Computed values

compound	symmetry	case	theory	volume per atom [Å^3/atom]	experiment
β-quartz germanium dioxide	-	-	CHGNet 0.3.0 (machine-learned potential)	16.8	GeO2 (P42/mnm): volume 9.21 Å³/atom (diffraction)
ilmenite-type nickel titanate	-	(0001) in-plane biaxial strain of +2.4%	GGA-PBE	10.5	unstrained NiTiO3 (R-3): volume 10.08 Å³/atom (diffraction)
CoNi3Si8	Pmmm	-	PET-OMat-S (machine-learned potential)	13.1	-
W2Se3S	Cm	-	GFN1-xTB (tight binding)	18.3	-
NaFe₄Sb₁₂	Im3̄, No. 204	-	GGA-PBEsol	22.0	-
cubic perovskite cesium germanium iodide	-	-	AM05	41.1	CsGeI3 (R3m): volume 42.79 Å³/atom (293 K, diffraction)
Zn₆SeS₂Te₃	P31m, No. 157	-	r²SCAN	24.5	-
ZnSiN₂ (zinc silicon nitride)	R3̄m, No. 166	-	PBE+D3	8.6	-
La₂Lu₂N₃F₃	Pm, No. 6	(001) in-plane biaxial strain of +2%	GGA-PBEsol	15.7	-
Cr₇Zn₆Ge₂	Fd3̄m, No. 227	-	GGA-PBE	14.8	-
ZrTiSe₄	R3̄m, No. 166	-	r²SCAN	21.1	ZrTiSe4 (P2/m): volume 23.13 Å³/atom (diffraction)
cubic perovskite SrNbO₃	-	-0.5% axial strain in the [110] direction	r²SCAN	13.1	unstrained SrNbO3 (Pnma): volume 13.07 Å³/atom (diffraction)